formula	space group	system	observed	theory	remark	result
Sn2SiC3	Imm2	-	-	GGA-PBEsol	-	mean clamped-ion dielectric constant 8.897; lattice thermal conductivity (κxx + κyy + κzz)/3 at room temperature 95.21 W/mK; lattice thermal conductivity (κxx + κyy + κzz)/3 at room temperature with one isotope per element 150.3 W/mK; directionally averaged long-wavelength refractive index 2.983
2H-niobium disulphide	-	uniaxial strain ε = +2% along [11-20]	-	r2SCAN+D3(BJ)	-	volume 19.4 Å³ per atom
SrSi2-type barium silicide	-	under biaxial strain of +2.4% in the (001) plane	-	PBEsol+D3(BJ)-ATM+SOC	-	energy relative to the unstrained structure 8.331 meV atom⁻¹; avg. in-plane stress (+ = tension) 2.314 GPa
cubic PdCaF₆	Fm-3m	-	-	LC-ωPBE	-	calculated bandgap 10.20 eV
BaAg2Si2	I4/mmm	-	-	optB86b-vdW	-	volume 21.4 Å³ per atom
IrPtAg2Cu6	Pm	-	-	LDA	doubtful	enthalpy of mixing ΔH_mix from the R3m end members PtAgCu₃ and IrAgCu₃ 3.422 meV atom⁻¹
monoclinic BiMg₄SbN₆	Cm	-	-	GGA-PBEsol	-	volume 14.0 Å³ per atom
orthorhombic oxygen	Cmcm	P = 6 GPa	-	r2SCAN+D3(BJ)	-	wavenumber of the lowest-lying optical phonon at the Brillouin zone centre (negative if imaginary) 163.2 1/cm
monoclinic ScYCa₄Te₆	C2/m	-	-	r2SCAN+SOC	-	enthalpy of formation -1.71 eV/atom
cubic dicobalt silicide	Fm-3m	under biaxial strain of -2% in the (001) plane	unstrained Co2Si (Pnma): volume = 10.89 Å³/atom (diffraction)	LDA	-	volume 11.3 Å³ per atom
Pb3CdTeS3	Pmmm	-	-	HSE	-	hole effective mass mh* harmonically averaged over directions 0.099 m₀
Ru2PdPtO8	Immm	-	-	r²SCAN	-	density of electronic states g(E) within roughly 0.4 eV on either side of the Fermi level 0.578 states/eV per atom
BeZnGe2N4	I-4	at 3 GPa	-	HISS+SOC	-	calculated minimum direct band gap 4.816 eV
HfCuGeSi	P4/nmm	-	-	GGA-PBEsol	-	electrical resistivity at 300 K 19.0 μΩ-cm
tetragonal InAgAuPd	I-4m2	under biaxial strain of -1.2% in the (100) plane	-	HSE	-	volume 17.4 Å³ per atom
TaAgGa2	P4/mmm	-	-	r²SCAN	-	density 11.07 g/cm3; average distance from each atom to its closest neighbor 2.796 Å; lattice constant a 4.124 Å; lattice parameter c 3.777 Å; avg. NN distance at the Ta site (12 neighbors) 2.836 Å
ilmenite-type calcium tin oxide	-	-	CaSnO3 (Pnma): thermal conductivity = 0.0327 W/(cm K) (ceramic, 318.7 K, sample density 5.08 g/cm3, water absorption 0.57%, longitudinal heat flow), thermal conductivity = 0.0302 W/(cm K) (317.9 K, specimen density 5.08 g/cm3, 0.57% water absorption, second run)	r²SCAN	-	wavenumber of the lowest-lying optical phonon at the Brillouin zone centre (negative if imaginary) 157.7 1/cm; lattice thermal conductivity (κxx + κyy + κzz)/3 at room temperature 12.26 W/mK; in-plane (⊥ c) lattice thermal conductivity at room temperature 13.62 W/mK; c-axis κ_lat at room temperature 9.536 W/mK; lattice thermal conductivity (κxx + κyy + κzz)/3 at room temperature with one isotope per element 12.44 W/mK
tetragonal GaCu₂BS₄	I-4	uniaxial strain ε = +4.5% along [100]	-	PET-OMAD-S+D3(BJ) (machine-learned potential)	-	wavenumber of the lowest-lying optical phonon at the Brillouin zone centre (negative if imaginary) 79.74 1/cm
hexagonal PtSrP	P-6m2	-	-	mBEEF	-	enthalpy of formation -1.16 eV/atom
hexagonal Sc₂PBi	P6₃/mmc	under biaxial strain of +0.5% in the (11-20) plane	-	OFR2	-	volume 22.2 Å³ per atom
Zn4SSe2Te	Amm2	-	-	LDA	-	enthalpy of formation -0.64 eV/atom
cubic ZnNiLu₂	Fm-3m	-	-	PET-OMat-S (machine-learned potential)	-	G_VRH 30.82 GPa; E_Hill 82.26 GPa; stiffness matrix element C11 124.3 GPa; stiffness matrix element C12 62.10 GPa; stiffness matrix element C44 30.64 GPa; VRH Poisson's ratio 0.335
trigonal Al₄Ga₂P₃N₃	P3m1	-	-	HISS	-	calculated bandgap 0.77 eV
triclinic GaIn₃Se₄I₄	P1	-	-	evGW@r2SCAN	-	calculated bandgap 2.97 eV